r²SCAN gives TlH5P2O8 in C2/c a volume per atom of 11.6 Å3/atom. In the lab, it shows a volume of 11.78 Å³/atom (diffraction). HSE06 + SOC predicts that Bi6GeSe10 in R-3m has an undoped electrical conductivity over relaxation time along the a axis at room temperature of 0.024 ×10¹⁸ per Ω m s, an undoped electrical conductivity over relaxation time along the a axis at 600 K of 0.40 ×10¹⁸ per Ω m s and an undoped electrical conductivity over relaxation time along the a axis at 900 K of 1.4 ×10¹⁸ per Ω m s. r2SCAN+U and HSE06 gives FeCN2 in P63/mmc a high-frequency dielectric constant of 4.75, an ionic dielectric constant of 6.08, a refractive index of 2.18, a n_max − n_min of 0.825, a R (below Eg) of 0.138 and an electronic polarizability αe of 5.83 Å³ per formula unit. r²SCAN predicts that europium(III) perchlorate in P63/m has an energy above the convex hull of 124 meV/atom, an energy of cohesion of 2.98 eV per atom and a density ρ of 3.44 g/cm³.